HfZnCu2Te4 (P-42m) | HSEsol | atomic volume 27.4 Å^3/atom
6R-CaSi2 (R-3m) | r²SCAN+rVV10 | atomic volume 21.7 Å^3/atom [lab value: CaSi2 (P-3m1): volume = 22.25 Å³/atom (diffraction)]
VNbC2 (I4_1/amd) | r2SCAN | atomic volume 10.3 Å^3/atom
α-AlLiH4 | r2SCAN | atomic volume 11.2 Å^3/atom [lab value: volume = 11.47 Å³/atom (diffraction)]